First-principles data

rhombohedral P by r²SCAN -> line resistivity at 8 nm linewidth and 300 K (square cross-section, r2SCAN with any spin-orbit coupling correction) 82.6 μΩ cm, electron transport relaxation time τtr at 300 K (Drude model, r2SCAN, incl. any SOC correction) 12.6 fs, electrical resistivity due to phonon scattering at 77 K in the Ziman approximation, using r2SCAN with any correction for spin-orbit interaction 4.68 μΩ cm, plasma energy ħω_p calculated with r2SCAN, including any SOC shift 3.16 eV, phonon-limited TCR at 300 K (r2SCAN, including any SOC correction) 0.391 % per K, resistivity anisotropy ρ_max/ρ_min (r2SCAN, with any spin-orbit correction) 1.14
Ni2ZnB [C2/m, #12] by r²SCAN -> line resistivity at 8 nm linewidth and 300 K (square cross-section, r2SCAN with any spin-orbit coupling correction) 19.5 μΩ cm, electron transport relaxation time τtr at 300 K (Drude model, r2SCAN, incl. any SOC correction) 16.2 fs, electrical resistivity due to phonon scattering at 77 K in the Ziman approximation, using r2SCAN with any correction for spin-orbit interaction 1.71 μΩ cm, plasma energy ħω_p calculated with r2SCAN, including any SOC shift 4.76 eV, phonon-limited (1/ρ)(dρ/dT) at T = 300 K 0.394 % per K, resistivity anisotropy ρ_max/ρ_min (r2SCAN, with any spin-orbit correction) 2.66
Sc3MgO [Pm-3m] by r²SCAN -> line resistivity at 8 nm linewidth and 300 K (square cross-section, r2SCAN with any spin-orbit coupling correction) 57.1 μΩ cm, electron transport relaxation time τtr at 300 K (Drude model, r2SCAN, incl. any SOC correction) 21.7 fs, electrical resistivity due to phonon scattering at 77 K in the Ziman approximation, using r2SCAN with any correction for spin-orbit interaction 2.42 μΩ cm, plasma energy ħω_p calculated with r2SCAN, including any SOC shift 2.84 eV, phonon-limited (1/ρ)(dρ/dT) at T = 300 K 0.403 % per K, resistivity anisotropy ρ_max/ρ_min (r2SCAN, with any spin-orbit correction) 1.00
MgZr3Zn4 [I4/mmm, #139] by r²SCAN -> line resistivity at 8 nm linewidth and 300 K (square cross-section, r2SCAN with any spin-orbit coupling correction) 56.4 μΩ cm, electron transport relaxation time τtr at 300 K (Drude model, r2SCAN, incl. any SOC correction) 17.1 fs, electrical resistivity due to phonon scattering at 77 K in the Ziman approximation, using r2SCAN with any correction for spin-orbit interaction 6.13 μΩ cm, plasma energy ħω_p calculated with r2SCAN, including any SOC shift 2.83 eV, phonon-limited TCR at 300 K (r2SCAN, including any SOC correction) 0.357 % per K, electrical resistivity anisotropy ratio (max/min) 1.63
Nb3AlC2 [P6_3/mmc, #194] by r²SCAN -> line resistivity at 8 nm linewidth and 300 K (square cross-section, r2SCAN with any spin-orbit coupling correction) 83.8 μΩ cm, electron transport relaxation time τtr at 300 K (Drude model, r2SCAN, incl. any SOC correction) 14.9 fs, electrical resistivity due to phonon scattering at 77 K in the Ziman approximation, using r2SCAN with any correction for spin-orbit interaction 5.21 μΩ cm, plasma energy ħω_p calculated with r2SCAN, including any SOC shift 2.37 eV, phonon-limited TCR at 300 K (r2SCAN, including any SOC correction) 0.457 % per K, resistivity anisotropy ρ_max/ρ_min (r2SCAN, with any spin-orbit correction) 1.62
CrB-type ScSi [Cmcm, #63] by r²SCAN -> line resistivity at 8 nm linewidth and 300 K (square cross-section, r2SCAN with any spin-orbit coupling correction) 13.5 μΩ cm, electron transport relaxation time τtr at 300 K (Drude model, r2SCAN, incl. any SOC correction) 17.2 fs, electrical resistivity due to phonon scattering at 77 K in the Ziman approximation, using r2SCAN with any correction for spin-orbit interaction 1.43 μΩ cm, plasma energy ħω_p calculated with r2SCAN, including any SOC shift 4.01 eV, phonon-limited (1/ρ)(dρ/dT) at T = 300 K 0.411 % per K, resistivity anisotropy ρ_max/ρ_min (r2SCAN, with any spin-orbit correction) 5.42
Sr3Ni4As4 [C2/m], spin-orbit: if heavy by r²SCAN -> line resistivity at 8 nm linewidth and 300 K (square cross-section, r2SCAN with any spin-orbit coupling correction) 69.2 μΩ cm
CaF2-type CoSi2 by r²SCAN -> line resistivity at 8 nm linewidth and 300 K (square cross-section, r2SCAN with any spin-orbit coupling correction) 19.1 μΩ cm, electron transport relaxation time τtr at 300 K (Drude model, r2SCAN, incl. any SOC correction) 12.6 fs, electrical resistivity due to phonon scattering at 77 K in the Ziman approximation, using r2SCAN with any correction for spin-orbit interaction 0.74 μΩ cm, plasma energy ħω_p calculated with r2SCAN, including any SOC shift 6.55 eV, phonon-limited TCR at 300 K (r2SCAN, including any SOC correction) 0.419 % per K, resistivity anisotropy ρ_max/ρ_min (r2SCAN, with any spin-orbit correction) 1.00
Ti2MoB6 [P6/mmm, #191], spin-orbit: if heavy by r²SCAN -> line resistivity at 8 nm linewidth and 300 K (square cross-section, r2SCAN with any spin-orbit coupling correction) 22.2 μΩ cm
α-ZrSi by r²SCAN -> line resistivity at 8 nm linewidth and 300 K (square cross-section, r2SCAN with any spin-orbit coupling correction) 54.6 μΩ cm, electron transport relaxation time τtr at 300 K (Drude model, r2SCAN, incl. any SOC correction) 30.5 fs, electrical resistivity due to phonon scattering at 77 K in the Ziman approximation, using r2SCAN with any correction for spin-orbit interaction 1.94 μΩ cm, plasma energy ħω_p calculated with r2SCAN, including any SOC shift 2.85 eV, phonon-limited (1/ρ)(dρ/dT) at T = 300 K 0.402 % per K, resistivity anisotropy ρ_max/ρ_min (r2SCAN, with any spin-orbit correction) 1.07
Ba4O3 [R-3m, #166] by r²SCAN -> line resistivity at 8 nm linewidth and 300 K (square cross-section, r2SCAN with any spin-orbit coupling correction) 87.7 μΩ cm, electron transport relaxation time τtr at 300 K (Drude model, r2SCAN, incl. any SOC correction) 10.4 fs, electrical resistivity due to phonon scattering at 77 K in the Ziman approximation, using r2SCAN with any correction for spin-orbit interaction 14.65 μΩ cm, plasma energy ħω_p calculated with r2SCAN, including any SOC shift 2.38 eV, phonon-limited TCR at 300 K (r2SCAN, including any SOC correction) 0.359 % per K, electrical resistivity anisotropy ratio (max/min) 3.23
La5Zr3N8 [R-3m, #166] by r²SCAN -> line resistivity at 8 nm linewidth and 300 K (square cross-section, r2SCAN with any spin-orbit coupling correction) 57.5 μΩ cm, electron transport relaxation time τtr at 300 K (Drude model, r2SCAN, incl. any SOC correction) 6.1 fs, electrical resistivity due to phonon scattering at 77 K in the Ziman approximation, using r2SCAN with any correction for spin-orbit interaction 4.38 μΩ cm, plasma energy ħω_p calculated with r2SCAN, including any SOC shift 4.57 eV, phonon-limited (1/ρ)(dρ/dT) at T = 300 K 0.404 % per K, resistivity anisotropy ρ_max/ρ_min (r2SCAN, with any spin-orbit correction) 1.14
MnP-type RhSi by r²SCAN -> line resistivity at 8 nm linewidth and 300 K (square cross-section, r2SCAN with any spin-orbit coupling correction) 34.9 μΩ cm, τ_Drude(300 K) 14.9 fs, electrical resistivity due to phonon scattering at 77 K in the Ziman approximation, using r2SCAN with any correction for spin-orbit interaction 8.57 μΩ cm, ħω_p (r²SCAN) 2.55 eV, phonon-limited TCR at 300 K (r2SCAN, including any SOC correction) 0.367 % per K, resistivity anisotropy ρ_max/ρ_min (r2SCAN, with any spin-orbit correction) 9.99 [experiment: RhSi (P213): plasma energy = 1.39 eV (Drude fit to the optical conductivity from reflectivity)]
rock-salt YSe by r²SCAN -> line resistivity at 8 nm linewidth and 300 K (square cross-section, r2SCAN with any spin-orbit coupling correction) 46.0 μΩ cm, electron transport relaxation time τtr at 300 K (Drude model, r2SCAN, incl. any SOC correction) 3.2 fs, electrical resistivity due to phonon scattering at 77 K in the Ziman approximation, using r2SCAN with any correction for spin-orbit interaction 7.88 μΩ cm, plasma energy ħω_p calculated with r2SCAN, including any SOC shift 6.47 eV, phonon-limited TCR at 300 K (r2SCAN, including any SOC correction) 0.343 % per K, resistivity anisotropy ρ_max/ρ_min (r2SCAN, with any spin-orbit correction) 1.00
Ti3Ga2N [P4_132, #213] by r²SCAN -> line resistivity at 8 nm linewidth and 300 K (square cross-section, r2SCAN with any spin-orbit coupling correction) 106.6 μΩ cm, electron transport relaxation time τtr at 300 K (Drude model, r2SCAN, incl. any SOC correction) 12.2 fs, ρph(77 K) from Ziman's resistivity formula 6.19 μΩ cm, plasma energy ħω_p calculated with r2SCAN, including any SOC shift 2.36 eV, phonon-limited TCR at 300 K (r2SCAN, including any SOC correction) 0.412 % per K, resistivity anisotropy ρ_max/ρ_min (r2SCAN, with any spin-orbit correction) 1.00
Ba2NiSi3 [P-62m, #189] by r²SCAN -> line resistivity at 8 nm linewidth and 300 K (square cross-section, r2SCAN with any spin-orbit coupling correction) 23.7 μΩ cm, electron transport relaxation time τtr at 300 K (Drude model, r2SCAN, incl. any SOC correction) 12.6 fs, electrical resistivity due to phonon scattering at 77 K in the Ziman approximation, using r2SCAN with any correction for spin-orbit interaction 9.02 μΩ cm, plasma energy ħω_p calculated with r2SCAN, including any SOC shift 2.71 eV, phonon-limited TCR at 300 K (r2SCAN, including any SOC correction) 0.368 % per K, electrical resistivity anisotropy ratio (max/min) 11.38
La3GaO [Pm-3m, #221] by r²SCAN -> line resistivity at 8 nm linewidth and 300 K (square cross-section, r2SCAN with any spin-orbit coupling correction) 41.4 μΩ cm, electron transport relaxation time τtr at 300 K (Drude model, r2SCAN, incl. any SOC correction) 10.7 fs, electrical resistivity due to phonon scattering at 77 K in the Ziman approximation, using r2SCAN with any correction for spin-orbit interaction 5.67 μΩ cm, plasma energy ħω_p calculated with r2SCAN, including any SOC shift 3.95 eV, phonon-limited TCR at 300 K (r2SCAN, including any SOC correction) 0.355 % per K, resistivity anisotropy ρ_max/ρ_min (r2SCAN, with any spin-orbit correction) 1.00
Ti4SiC2 [Cmcm, #63] by r²SCAN -> line resistivity at 8 nm linewidth and 300 K (square cross-section, r2SCAN with any spin-orbit coupling correction) 26.3 μΩ cm, electron transport relaxation time τtr at 300 K (Drude model, r2SCAN, incl. any SOC correction) 14.8 fs, electrical resistivity due to phonon scattering at 77 K in the Ziman approximation, using r2SCAN with any correction for spin-orbit interaction 2.13 μΩ cm, plasma energy ħω_p calculated with r2SCAN, including any SOC shift 3.29 eV, phonon-limited TCR at 300 K (r2SCAN, including any SOC correction) 0.451 % per K, resistivity anisotropy ρ_max/ρ_min (r2SCAN, with any spin-orbit correction) 2.41
B11 ZrAg by r²SCAN -> line resistivity at 8 nm linewidth and 300 K (square cross-section, r2SCAN with any spin-orbit coupling correction) 29.7 μΩ cm, electron transport relaxation time τtr at 300 K (Drude model, r2SCAN, incl. any SOC correction) 15.0 fs, ρph(77 K) from Ziman's resistivity formula 2.74 μΩ cm, plasma energy ħω_p calculated with r2SCAN, including any SOC shift 4.50 eV, phonon-limited TCR at 300 K (r2SCAN, including any SOC correction) 0.356 % per K, resistivity anisotropy ρ_max/ρ_min (r2SCAN, with any spin-orbit correction) 1.18
B1 ScS by r²SCAN -> line resistivity at 8 nm linewidth and 300 K (square cross-section, r2SCAN with any spin-orbit coupling correction) 38.2 μΩ cm, electron transport relaxation time τtr at 300 K (Drude model, r2SCAN, incl. any SOC correction) 3.4 fs, ρph(77 K) from Ziman's resistivity formula 5.37 μΩ cm, plasma energy ħω_p calculated with r2SCAN, including any SOC shift 6.70 eV, phonon-limited TCR at 300 K (r2SCAN, including any SOC correction) 0.358 % per K, resistivity anisotropy ρ_max/ρ_min (r2SCAN, with any spin-orbit correction) 1.00
Sc5S6 [C2/m, #12] by r²SCAN -> line resistivity at 8 nm linewidth and 300 K (square cross-section, r2SCAN with any spin-orbit coupling correction) 42.0 μΩ cm, electron transport relaxation time τtr at 300 K (Drude model, r2SCAN, incl. any SOC correction) 9.5 fs, ρph(77 K) from Ziman's resistivity formula 3.02 μΩ cm, plasma energy ħω_p calculated with r2SCAN, including any SOC shift 4.23 eV, phonon-limited TCR at 300 K (r2SCAN, including any SOC correction) 0.388 % per K, resistivity anisotropy ρ_max/ρ_min (r2SCAN, with any spin-orbit correction) 1.47
SmCu4P2 [P4_2/mnm, #136] by r²SCAN -> line resistivity at 8 nm linewidth and 300 K (square cross-section, r2SCAN with any spin-orbit coupling correction) 35.6 μΩ cm, electron transport relaxation time τtr at 300 K (Drude model, r2SCAN, incl. any SOC correction) 13.9 fs, electrical resistivity due to phonon scattering at 77 K in the Ziman approximation, using r2SCAN with any correction for spin-orbit interaction 2.76 μΩ cm, plasma energy ħω_p calculated with r2SCAN, including any SOC shift 4.19 eV, phonon-limited TCR at 300 K (r2SCAN, including any SOC correction) 0.377 % per K, resistivity anisotropy ρ_max/ρ_min (r2SCAN, with any spin-orbit correction) 1.12
Na4Cd3In [P-4m2, #115] by r²SCAN -> line resistivity at 8 nm linewidth and 300 K (square cross-section, r2SCAN with any spin-orbit coupling correction) 35.4 μΩ cm, electron transport relaxation time τtr at 300 K (Drude model, r2SCAN, incl. any SOC correction) 10.2 fs, electrical resistivity due to phonon scattering at 77 K in the Ziman approximation, using r2SCAN with any correction for spin-orbit interaction 4.56 μΩ cm, plasma energy ħω_p calculated with r2SCAN, including any SOC shift 4.84 eV, phonon-limited TCR at 300 K (r2SCAN, including any SOC correction) 0.341 % per K, resistivity anisotropy ρ_max/ρ_min (r2SCAN, with any spin-orbit correction) 1.38
Zr2ZnC [Cmcm, #63] by r²SCAN -> line resistivity at 8 nm linewidth and 300 K (square cross-section, r2SCAN with any spin-orbit coupling correction) 38.4 μΩ cm, electron transport relaxation time τtr at 300 K (Drude model, r2SCAN, incl. any SOC correction) 12.7 fs, electrical resistivity due to phonon scattering at 77 K in the Ziman approximation, using r2SCAN with any correction for spin-orbit interaction 4.43 μΩ cm, plasma energy ħω_p calculated with r2SCAN, including any SOC shift 3.42 eV, phonon-limited TCR at 300 K (r2SCAN, including any SOC correction) 0.402 % per K, electrical resistivity anisotropy ratio (max/min) 2.38
LaPd5 [P6/mmm, #191] by r²SCAN -> line resistivity at 8 nm linewidth and 300 K (square cross-section, r2SCAN with any spin-orbit coupling correction) 50.4 μΩ cm, electron transport relaxation time τtr at 300 K (Drude model, r2SCAN, incl. any SOC correction) 6.3 fs, electrical resistivity due to phonon scattering at 77 K in the Ziman approximation, using r2SCAN with any correction for spin-orbit interaction 10.45 μΩ cm, plasma energy ħω_p calculated with r2SCAN, including any SOC shift 4.02 eV, phonon-limited TCR at 300 K (r2SCAN, including any SOC correction) 0.342 % per K, electrical resistivity anisotropy ratio (max/min) 1.24
Sr4Cd3Si5 [P-6m2, #187] by r²SCAN -> line resistivity at 8 nm linewidth and 300 K (square cross-section, r2SCAN with any spin-orbit coupling correction) 53.5 μΩ cm, electron transport relaxation time τtr at 300 K (Drude model, r2SCAN, incl. any SOC correction) 7.5 fs, electrical resistivity due to phonon scattering at 77 K in the Ziman approximation, using r2SCAN with any correction for spin-orbit interaction 9.55 μΩ cm, plasma energy ħω_p calculated with r2SCAN, including any SOC shift 3.58 eV, phonon-limited (1/ρ)(dρ/dT) at T = 300 K 0.352 % per K, resistivity anisotropy ρ_max/ρ_min (r2SCAN, with any spin-orbit correction) 926.74
hexagonal RhB by r²SCAN -> line resistivity at 8 nm linewidth and 300 K (square cross-section, r2SCAN with any spin-orbit coupling correction) 17.6 μΩ cm, τ_Drude(300 K) 28.33 fs, electrical resistivity due to phonon scattering at 77 K in the Ziman approximation, using r2SCAN with any correction for spin-orbit interaction 0.86 μΩ cm, ħω_p (r²SCAN) 4.82 eV, phonon-limited TCR at 300 K (r2SCAN, including any SOC correction) 0.413 % per K, resistivity anisotropy ρ_max/ρ_min (r2SCAN, with any spin-orbit correction) 1.51
In3Se4 [R-3m, #166] by r²SCAN -> line resistivity at 8 nm linewidth and 300 K (square cross-section, r2SCAN with any spin-orbit coupling correction) 93.9 μΩ cm, electron transport relaxation time τtr at 300 K (Drude model, r2SCAN, incl. any SOC correction) 4.5 fs, electrical resistivity due to phonon scattering at 77 K in the Ziman approximation, using r2SCAN with any correction for spin-orbit interaction 22.60 μΩ cm, ħω_p (r²SCAN) 3.31 eV, phonon-limited TCR at 300 K (r2SCAN, including any SOC correction) 0.340 % per K, resistivity anisotropy ρ_max/ρ_min (r2SCAN, with any spin-orbit correction) 7.47
L12 Ni3Ge [Pm-3m, #221] by r²SCAN -> line resistivity at 8 nm linewidth and 300 K (square cross-section, r2SCAN with any spin-orbit coupling correction) 67.1 μΩ cm, electron transport relaxation time τtr at 300 K (Drude model, r2SCAN, incl. any SOC correction) 35.6 fs, ρph(77 K) from Ziman's resistivity formula 5.54 μΩ cm, plasma energy ħω_p calculated with r2SCAN, including any SOC shift 1.91 eV, phonon-limited TCR at 300 K (r2SCAN, including any SOC correction) 0.366 % per K, resistivity anisotropy ρ_max/ρ_min (r2SCAN, with any spin-orbit correction) 1.00
Cu7Ag [Fm-3m, #225] by r²SCAN -> line resistivity at 8 nm linewidth and 300 K (square cross-section, r2SCAN with any spin-orbit coupling correction) 10.8 μΩ cm, electron transport relaxation time τtr at 300 K (Drude model, r2SCAN, incl. any SOC correction) 29.5 fs, ρph(77 K) from Ziman's resistivity formula 0.34 μΩ cm, plasma energy ħω_p calculated with r2SCAN, including any SOC shift 8.70 eV, phonon-limited TCR at 300 K (r2SCAN, including any SOC correction) 0.360 % per K, resistivity anisotropy ρ_max/ρ_min (r2SCAN, with any spin-orbit correction) 1.00
Pd16S7 [I-43m] by r²SCAN -> line resistivity at 8 nm linewidth and 300 K (square cross-section, r2SCAN with any spin-orbit coupling correction) 224.2 μΩ cm, electron transport relaxation time τtr at 300 K (Drude model, r2SCAN, incl. any SOC correction) 7.3 fs, electrical resistivity due to phonon scattering at 77 K in the Ziman approximation, using r2SCAN with any correction for spin-orbit interaction 34.52 μΩ cm, plasma energy ħω_p calculated with r2SCAN, including any SOC shift 1.89 eV, phonon-limited (1/ρ)(dρ/dT) at T = 300 K 0.357 % per K, resistivity anisotropy ρ_max/ρ_min (r2SCAN, with any spin-orbit correction) 1.00
HoRu2SiC [Cmcm] by r²SCAN -> line resistivity at 8 nm linewidth and 300 K (square cross-section, r2SCAN with any spin-orbit coupling correction) 43.9 μΩ cm, electron transport relaxation time τtr at 300 K (Drude model, r2SCAN, incl. any SOC correction) 10.8 fs, electrical resistivity due to phonon scattering at 77 K in the Ziman approximation, using r2SCAN with any correction for spin-orbit interaction 4.94 μΩ cm, ħω_p (r²SCAN) 3.46 eV, phonon-limited TCR at 300 K (r2SCAN, including any SOC correction) 0.394 % per K, resistivity anisotropy ρ_max/ρ_min (r2SCAN, with any spin-orbit correction) 1.65